First-principles data

With PBEsol, we obtain for BaSrMo2O8 (Pm, No. 6) (-0.8% biaxial strain parallel to (100)) (remark: without LO-TO splitting) an ω_max(Γ) of 912 cm^-1. Experiment gives unstrained BaSrMo2O8 (alloy, I41/a) a highest zone-centre phonon of 892 cm⁻¹ (FT-Raman).
Calculations on cubic InN with GFN1-xTB (tight binding) yield a volume per atom of 17.4 Å^3/atom. When InN (P63mc) is measured, the volume is 15.39 Å³/atom (diffraction).
With PBEsol, we obtain for KCuSe (P63/mmc) a volume per atom of 23.6 Å^3/atom. Measurements on KCuSe (P63/mmc) find a volume of 24.06 Å³/atom (diffraction).
Calculations on RbTaF6 (Fm-3m) with r²SCAN yield a static εr of 3.4.
With PBEsol, we obtain for SrCaPtCu (F-43m) (remark: without LO-TO splitting) an ω_max(Γ) of 184 cm^-1.
Calculations on TaPt3 (Pm-3m, No. 221) with PBEsol yield a second-order elastic constant C44 of 79.75 GPa, a Poisson's ratio (Voigt–Reuss–Hill average) of 0.371, a polycrystalline longitudinal sound velocity of 4.397 km s⁻¹, a speed of sound (shear waves, polycrystal) of 1.988 km s⁻¹ and a Debye temperature ΘD from the average sound velocity of 268.1 K.
Calculations on GaAl4As4Sb (Imm2, No. 44) (lattice parameters set to InAl4As4Sb values) with GW (G₀W₀@r²SCAN) yield a calculated band gap Eg of 1.93 eV.
Calculations on In3AlSbP3 (Pmm2, No. 25) with PBEsol yield a calculated band gap Eg of 0.46 eV.
With CHGNet 0.3.0 (machine-learned potential), we obtain for ordered GaP0.25Sb0.75 (Cm, No. 8) ((001) plane strained biaxially by -2.4%, remaining dimensions unchanged) a softest optical mode frequency at q = 0 (negative if unstable) of 39.43 cm^-1.
Calculations on Rb2SeBr4 (I4/mmm, No. 139) (+1% biaxial strain parallel to (110)) with r²SCAN yield a length of lattice vector a of 7.701 angstrom, a lattice parameter c of 9.196 angstrom, a theoretical density of 3.469 g cm⁻³, an average distance from each atom to its closest neighbor of 2.885 angstrom, a shortest Se–neighbor distance in the first coordination shell of 2.620 angstrom and a longest Se bond length in the first coordination shell of 2.621 angstrom.
Calculations on Cu2CdGeS3Te (Cm, No. 8) with r²SCAN yield an average electron effective mass of 0.11 m_0.
With rVV10, we obtain for Pb2Se3 (R-3m) a DOS near EF (about ±0.2 eV) of 0.695 states/eV per atom.
Calculations on LuZrGe (P4/nmm, No. 129) with PET-OMAD-S (machine-learned potential) yield a modulus of rigidity (Hill average) of 31.46 GPa, a modulus of elasticity (Hill average) of 83.87 GPa, a second-order elastic constant C11 of 121.5 GPa, a second-order elastic constant C12 of 67.54 GPa, a second-order elastic constant C13 of 51.84 GPa and a second-order elastic constant C33 of 171.3 GPa.
With r²SCAN, we obtain for Mn2CoB2 (Cmmm) (remark: without LO-TO splitting) an ω_max(Γ) of 837 cm^-1.
With r²SCAN+D3(BJ), we obtain for CdI2-type HfSe2 (-3.6% biaxial strain parallel to (0001)) (remark: doubtful) a κL,c(300 K) of 1.877 W m-1 K-1.
With HSE06, we obtain for PbGe3Te8 (P422) a calculated band gap Eg of 0.00 eV.
Calculations on NiAuSn (I4/mmm, No. 139) (uniaxial strain ε = -1.5% along [100]) with PBEsol (remark: without LO-TO splitting) yield an ω_max(Γ) of 206 cm^-1.
With r²SCAN, we obtain for Mg5PdSn (P4/mmm, No. 123) a DOS near EF (about ±0.2 eV) of 0.259 states/eV per atom.
Calculations on Ag3Tl2BiO6 (C2/m, No. 12) (+0.8% biaxial strain parallel to (100)) with PBEsol yield a calculated band gap Eg of 1.13 eV.
With AM05, we obtain for VAgGa (P4/nmm, No. 129) a DOS near EF (about ±0.2 eV) of 0.492 states/eV per atom.
With PBEsol, we obtain for NaSrP (P4/nmm, No. 129) a calculated smallest valence-to-conduction band gap at the same k-point of 0.297 eV.
Calculations on Sn2Ge3S2Se3 (R3m, No. 160) (uniaxial strain ε = -0.75% along [0001]) with MACE-MPA-0 (machine-learned potential) yield a volume per atom of 24.4 Å^3/atom.
Calculations on RbTaO3 (Pm-3m) with PBEsol (remark: doubtful: two programs disagree under PBEsol) yield a softest optical mode frequency at q = 0 (negative if unstable) of -98.61 cm^-1.
Calculations on zinc-blende InP (-2% biaxial strain parallel to (110)) with HSE06 (remark: without LO-TO splitting) yield an ω_max(Γ) of 313 cm^-1. When unstrained InP (zinc blende, F-43m) is measured, the highest zone-centre phonon is 305 cm⁻¹ (single crystal, 300 K, Raman scattering).
With r²SCAN, we obtain for RhCu7 (Fm-3m) a DOS near EF (about ±0.2 eV) of 0.444 states/eV per atom.
With r²SCAN, we obtain for SiCO2Cl (C2/m) a volume per atom of 20.3 Å^3/atom.
Calculations on Ta2WZn (P4/mmm) with r²SCAN+SOC yield a DOS near EF (about ±0.4 eV) of 0.449 states/eV per atom.
With DSH, we obtain for ordered SnSe0.5S0.5 (Pm, No. 6) a calculated band gap Eg of 0.48 eV.
With HSE06, we obtain for KLiSnS2 (C2/m, No. 12) (at a pressure of 4 GPa) a volume per atom of 22.8 Å^3/atom.
Calculations on Ti2V2CN3 (Pm, No. 6) with PBEsol yield a softest optical mode frequency at q = 0 (negative if unstable) of 146.2 cm^-1.
With PET-MAD-S 1.6+D3(BJ) (machine-learned potential), we obtain for SrCu2Te2 (I4/mmm, No. 139) (uniaxial strain ε = -2.4% along [100]) a softest optical mode frequency at q = 0 (negative if unstable) of 56.22 cm^-1.
With PET-OMat-S (machine-learned potential), we obtain for PbZn3S2Se2 (Cmm2, No. 35) a formation energy per atom of -0.58 eV/atom.